As measured, Mn3Si (low temperature form, Fm-3m) has a density of 6.71 g/cm³ (pycnometry). Within PBEsol, trimanganese silicide (Mn3Si) (space group Pm-3n) (ferromagnetic (111) sheets with alternating magnetization) is found to have a ρ_calc of 7.463 g/cc and an avg. NN distance r_NN of 2.269 angstrom.
LiPrS2 (space group R-3m) was studied in PBEsol, where its ρ_calc equals 4.236 g/cc, its avg. NN distance r_NN equals 2.742 angstrom, its cell parameter a equals 3.986 angstrom, its unit cell dimension c equals 18.11 angstrom and its avg. NN distance at the Li site (6 neighbors) equals 2.731 angstrom.
Within r2SCAN, Nb2ZnAl3 (space group R-3m) is found to have a ρ_calc of 5.966 g/cc, an avg. NN distance r_NN of 2.656 angstrom, a cell parameter a of 5.135 angstrom, a unit cell dimension c of 12.14 angstrom and an avg. NN distance at the Zn site (6 neighbors) of 2.509 angstrom.
Measurements on O (R-3m) find a density of 1.495 g/cm³ (β, crystallographic). Within r2SCAN+D3(BJ), β-O (space group R-3m) is found to have a ρ_calc of 1.457 g/cc.
In experiments on PtS (cooperite, tetragonal, P42/mmc), the density is 10.04 g/cm³. Within r2SCAN, platinous sulfide (PtS) (space group F-43m) is found to have a ρ_calc of 9.726 g/cc, an avg. NN distance r_NN of 2.327 angstrom, a cell parameter a of 5.373 angstrom and a shortest distance between platinum and a neighbouring atom of 2.327 angstrom.
Within r2SCAN, WCuNi6 intermetallic (space group P4/mmm) is found to have a ρ_calc of 11.19 g/cc, an avg. NN distance r_NN of 2.495 angstrom, a cell parameter a of 3.569 angstrom, a unit cell dimension c of 6.985 angstrom and an avg. NN distance at the Cu site (12 neighbors) of 2.503 angstrom.
TiRhPdGa intermetallic (space group F-43m) was studied in r2SCAN, where its ρ_calc equals 9.319 g/cc, its avg. NN distance r_NN equals 2.665 angstrom, its cell parameter a equals 6.154 angstrom and its avg. NN distance at the Ti site (8 neighbors) equals 2.665 angstrom.
AgAu3In intermetallic (space group C2/c) was studied in PBEsol, where its ρ_calc equals 15.31 g/cc, its avg. NN distance r_NN equals 2.886 angstrom, its cell parameter a equals 5.116 angstrom, its lattice constant b equals 14.54 angstrom, its unit cell dimension c equals 5.067 angstrom and its conventional unit cell angle β equals 110.5 degrees.
Experiment gives VSn2 (Fddd) a = 5.485, b = 9.488, c = 18.667 Å (diffraction, on the paper's own axes). VSn2 (space group Fddd) was studied in r2SCAN, where its ρ_calc equals 7.932 g/cc, its avg. NN distance r_NN equals 2.774 angstrom, its cell parameter a equals 5.505 angstrom, its lattice constant b equals 9.410 angstrom, its unit cell dimension c equals 18.64 angstrom and its avg. NN distance at the V site (10 neighbors) equals 2.808 angstrom.
Within PBEsol, titanium tantalum molybdenum oxide (TiTa2MoO6) (space group R3) is found to have a ρ_calc of 9.122 g/cc, an avg. NN distance r_NN of 2.039 angstrom, a cell parameter a of 4.893 angstrom, a unit cell dimension c of 15.85 angstrom and an avg. NN distance at the Ta site (6 neighbors) of 2.088 angstrom.
Ru7Co intermetallic (space group P-6m2) was studied in r2SCAN, where its ρ_calc equals 11.99 g/cc, its avg. NN distance r_NN equals 2.611 angstrom, its cell parameter a equals 2.694 angstrom, its unit cell dimension c equals 16.89 angstrom and its avg. NN distance at the Co site (12 neighbors) equals 2.630 angstrom.
Within PBEsol, GeMo2C2Sn (space group I-4m2) is found to have a ρ_calc of 6.807 g/cc, an avg. NN distance r_NN of 2.105 angstrom, a cell parameter a of 3.454 angstrom, a unit cell dimension c of 16.66 angstrom and an avg. NN distance at the Mo site (2 neighbors) of 1.977 angstrom.
TaNi2Mo8 (space group C2/m) was studied in r2SCAN, where its ρ_calc equals 10.74 g/cc, its avg. NN distance r_NN equals 2.624 angstrom, its cell parameter a equals 12.82 angstrom, its lattice constant b equals 4.408 angstrom, its unit cell dimension c equals 6.868 angstrom and its conventional unit cell angle β equals 121.9 degrees.
GdCoAl2 intermetallic (space group Cmmm) was studied in PBEsol, where its ρ_calc equals 6.219 g/cc, its avg. NN distance r_NN equals 2.556 angstrom, its cell parameter a equals 4.165 angstrom, its lattice constant b equals 18.10 angstrom, its unit cell dimension c equals 3.827 angstrom and its avg. 1NN shell distance (Al site) equals 2.462 angstrom.
Within PBEsol, ErNiAs (space group F-43m) is found to have a ρ_calc of 9.328 g/cc, an avg. NN distance r_NN of 2.591 angstrom, a cell parameter a of 5.984 angstrom and an avg. NN distance at the As site (4 neighbors) of 2.591 angstrom.
Within rVV10, Mo3VSSe7 (space group P3m1) is found to have a ρ_calc of 6.122 g/cc, an avg. NN distance r_NN of 2.536 angstrom, a cell parameter a of 3.342 angstrom, a unit cell dimension c of 25.90 angstrom and an avg. NN distance at the V site (6 neighbors) of 2.517 angstrom.
Within PBEsol, NbNi7 (space group Fm-3m) (remark: doubtful) is found to have a ρ_calc of 9.348 g/cc.
Ni3In2 intermetallic (space group Fddd) was studied in r2SCAN, where its ρ_calc equals 9.096 g/cc, its avg. NN distance r_NN equals 2.527 angstrom, its cell parameter a equals 2.843 angstrom, its lattice constant b equals 8.965 angstrom, its unit cell dimension c equals 23.25 angstrom and its avg. NN distance at the Ni site (8 neighbors) equals 2.643 angstrom.
Rh8Au (space group I4/mmm) was studied in PBEsol, where its ρ_calc equals 13.56 g/cc, its avg. NN distance r_NN equals 2.634 angstrom, its cell parameter a equals 8.099 angstrom, its unit cell dimension c equals 3.809 angstrom and its avg. NN distance at the Au site (12 neighbors) equals 2.737 angstrom.
Mn3Co3Ni2 intermetallic (space group Immm) was studied in PBEsol, where its ρ_calc equals 8.758 g/cc, its avg. NN distance r_NN equals 2.398 angstrom, its cell parameter a equals 2.922 angstrom, its lattice constant b equals 3.868 angstrom and its avg. 1NN shell distance (Mn site) equals 2.545 angstrom.
HgCu2SiSeTe3 (space group P1) was studied in r2SCAN, where its ρ_calc equals 6.354 g/cc and its avg. NN distance r_NN equals 2.495 angstrom.
Nb3Co2Cu intermetallic (space group P4/mmm) was studied in r2SCAN, where its ρ_calc equals 8.985 g/cc, its avg. NN distance r_NN equals 2.661 angstrom, its cell parameter a equals 2.751 angstrom, its unit cell dimension c equals 11.24 angstrom and its avg. 1NN shell distance (Nb site) equals 2.829 angstrom.
Within r2SCAN, indium gallium aluminum arsenide (In2Ga3AlAs6) (space group C2) (36% unlike-species pairs, C2 ordering) is found to have a ρ_calc of 5.160 g/cc, an avg. NN distance r_NN of 2.491 angstrom, a cell parameter a of 11.62 angstrom, a lattice constant b of 11.64 angstrom, a unit cell dimension c of 9.177 angstrom and a conventional unit cell angle β of 108.5 degrees.
CoRuNi16 (space group C2/m) was studied in PBEsol, where its ρ_calc equals 9.569 g/cc, its avg. NN distance r_NN equals 2.448 angstrom, its cell parameter a equals 8.172 angstrom, its lattice constant b equals 7.397 angstrom, its unit cell dimension c equals 6.977 angstrom and its conventional unit cell angle β equals 115.2 degrees.